Computed values

CuAu-I-type GaSb<sub>0.5</sub>As<sub>0.5</sub> by HSE06 hybrid DFT → calculated direct band gap 0.66 eV; vs observed: GaSb0.5As0.5 (alloy, F-43m): band gap = 0.81 eV
K5Fe8Te10 [I4/m] by r2SCAN meta-GGA → calculated direct band gap 0.25 eV
AlO<sub>6</sub>PSn [P312] by HSEsol → calculated direct band gap 4.71 eV, volumetric mass density 5.61 g/cm3, signed distance to the hull of all other phases (positive above) 160 meV atom⁻¹
AgBeCuSnTe<sub>4</sub> [I-4] by HSE06+D3 → calculated direct band gap 1.04 eV, volumetric mass density 6.21 g/cm3, signed distance to the hull of all other phases (positive above) 31 meV atom⁻¹
VS3 [Pnnm] by HSE06 hybrid DFT → calculated direct band gap 1.50 eV
Al<sub>6</sub>Ni<sub>5</sub>O<sub>14</sub> [P-1] by HSE06 hybrid DFT → calculated direct band gap 4.74 eV
O<sub>12</sub>TeTl<sub>6</sub> [R-3] by r2SCANh → calculated direct band gap 0.75 eV, calculated band gap with SOC 0.75 eV, volumetric mass density 10.06 g/cm3, signed distance to the hull of all other phases (positive above) -26 meV atom⁻¹
AgAlAsK<sub>2</sub>Sb [C2/m] by r2SCAN meta-GGA → calculated direct band gap 1.19 eV
MgGa2Si2As4 [C2/m] by HSE06 hybrid DFT → calculated direct band gap 1.39 eV
B<sub>6</sub>GdRuZn [Pbam] by HSE06 hybrid DFT → calculated direct band gap 0.95 eV
fergusonite YNbO4 [C2/c] by HSE06 hybrid DFT → calculated direct band gap 5.45 eV, calculated band gap with SOC 5.28 eV, volumetric mass density 5.56 g/cm3, signed distance to the hull of all other phases (positive above) -99 meV atom⁻¹; vs observed: band gap = 4.56 eV (monoclinic fergusonite, powder, 300 K, diffuse reflectance), band gap = 4.55 eV (monoclinic fergusonite, powder, UV-vis diffuse reflectance), density = 5.52 g/cm³
HgB2Se2 [P-3m1] by HSE06 hybrid DFT → calculated direct band gap 1.32 eV